Calculated properties

Task: estimate the HSE06 result for VRe [Pm3̄m].
Answer: theoretical VBM–CBM gap 0.00 eV

Q: What does WC give for AsP [C2/m]?
A: The theoretical VBM–CBM gap is 0.00 eV.
Experiment gives AsP (alloy, Cmce) a band gap of 0.23 eV (FTIR absorption).

Q: What does LDA (VWN) give for TaWN₂ [P6̄m2] (-2.4% equibiaxial strain in (0001))?
A: The theoretical VBM–CBM gap is 0.00 eV.

Task: estimate the GAM result for Ti₅Al₃ [I4/mcm] (at the lattice parameters of Zr₅Al₃).
Answer: theoretical VBM–CBM gap 0.00 eV